Calculated properties

When ordered Mg₀.₂₅Zn₀.₇₅O (Pm, #6) (+0.75% uniaxial strain along [001]) is calculated with PET-OMat-S (machine-learned potential), the strain energy per atom is 0.265 meV/atom and the uniaxial stress (tension positive) is 0.920 GPa.
We ran DFT-r2SCAN on Ga2CrTeO8 (Cmmm) (+2.4% biaxial strain in the (001) plane) and found that its mean atomic volume is 11 Å^3/atom.
We ran MS0 on Hf4MgN2O (P-6m2) and found that its density of states within about 0.2 eV of the Fermi energy is 0.294 states/eV per atom.
When BaSn₂ (Pnma, #62) is calculated with B3LYP (remark: doubtful), the theoretical min. direct gap is 1.166 eV.
When Hf₂Sn (I4/mmm, #139) (+3% biaxial strain in the (001) plane, other dimensions held) is calculated with DFT-PBEsol, the average vF is 3.341 10⁵ m/s, the strain energy per atom is 31.33 meV/atom and the mean in-plane stress σ∥ (positive = tensile) is 7.358 GPa.
When CdNiPtTi (I4̄m2, #119) is calculated with DFT-PBEsol, the mean atomic volume is 15 Å^3/atom.
When ordered Ge₀.₇₅Si₀.₂₅ (P2₁/m, #11) (-1% biaxial strain in the (001) plane) is calculated with GFN1-xTB (tight binding), the minimum optical phonon frequency ω_min at the Γ point (imaginary modes negative) is 46.04 cm⁻¹.
When C₅HfTi₃W (R3m, #160) (at 2 GPa) is calculated with PET-MAD-S 1.6 (machine-learned potential), the mean atomic volume is 11 Å^3/atom.
We ran r2SCAN+D4 on ordered Mg₀.₈Zn₀.₂Te (R3̄m, #166) and found that its mean atomic volume is 25 Å^3/atom.
When GeMg₄O₅ (I4/mmm, #139) is calculated with MACE-MPA-0 (machine-learned potential), the bulk modulus K is 128 GPa.
When HfSe₃TeV (P3m1, #156) is calculated with r2SCAN+rVV10, the density of states within about 0.2 eV of the Fermi energy is 0.346 states/eV per atom, the spin polarization P close to the Fermi level is 78.75 % and the highest spin moment of any atom is 1.523 μB.
We ran PBEsol+DMFT on CdFeHf₂ (P4/mmm, #123) and found that its largest long-lived d-shell local moment in the paramagnetic state is 0.415 μB, its largest instantaneous d-shell moment m_inst is 1.714 μB and its quasiparticle mass enhancement factor m*/mb is 1.270.
We ran r2SCAN+D3(BJ) on TiMo2S2Se4 (P3m1) and found that its crystal density is 5.575 g/cm^3, its average nearest-neighbor distance is 2.494 angstrom, its lattice constant a is 3.311 angstrom, its c is 19.44 angstrom and its average nearest-neighbor distance at the 6-coordinate Mo site is 2.527 angstrom.
We ran DFT-PBEsol on Ge₂Mo (P6₂22, #180) (+1.5% biaxial strain in the (0001) plane, other dimensions held) and found that its strain energy per atom is 7.863 meV/atom and its mean in-plane stress σ∥ (positive = tensile) is 5.428 GPa.
When C₁₈H₁₆Cl₂N₄O₂S₂ (P1̄, #2) is calculated with r2SCAN+rVV10, the mean atomic volume is 10 Å^3/atom. Measurements on it find a volume of 11.07 Å³/atom (300 K, diffraction).
When LiIO3 (P63) (+2% uniaxial strain along [0001]) is calculated with DFT-PBEsol, the CBM effective mass is 0.76 m₀.
When AlCo₂Mn (P4/mmm, #123) is calculated with OFR2, the theoretical electronic band gap is 0.0 eV.
We ran DFT (LDA) on CrO₆Pb₂W (Fm3̄m, #225) (+1.6% uniaxial strain along [110]) and found that its magnetization M is 0.2 μ_B/atom.
When CaMgRb₂Sb₂ (P4̄m2, #115) (-0.5% uniaxial strain along [001]) is calculated with evGW0@r2SCAN, the theoretical electronic band gap is 2.2 eV.
We ran DFT-r2SCAN on FeCo2Ga (Fm-3m) (+0.8% biaxial strain in the (001) plane) and found that its crystal density is 8.813 g/cm^3, its average nearest-neighbor distance is 2.461 angstrom, its d_min(Fe–first shell) is 2.461 angstrom, its d_max from Fe to its first coordination shell is 2.461 angstrom and its lattice strain perpendicular to the (001) planes is -0.866 %.
We ran PET-MAD-S 1.6 (machine-learned potential) on ZnSnF6 (R-3) and found that its shear modulus (VRH average) is 27.99 GPa, its Hill-averaged Young's modulus is 62.91 GPa, its single-crystal elastic constant C11 is 55.69 GPa, its single-crystal elastic constant C12 is -8.14 GPa, its single-crystal elastic constant C13 is 26.34 GPa and its single-crystal elastic constant C33 is 88.51 GPa.
When C26H12Se8 (P-1) (on the lattice of C26H12S8) is calculated with PBEsol+D3(BJ) (remark: doubtful), the CBM effective mass is 3.15 m₀.
When Al₃Pt₃Ti₂ (R3̄m, #166) is calculated with DFT (LDA) (remark: doubtful: the average over energy may be far from the value at the Fermi level itself, and can even change the other way), the density of states within about 0.4 eV of the Fermi energy is 0.648 states/eV per atom.
We ran EAM (force field) on AgAl₃Cu₃ (P1, #1) (P1 order with 42% unlike pairs) and found that its mean atomic volume is 15 Å^3/atom.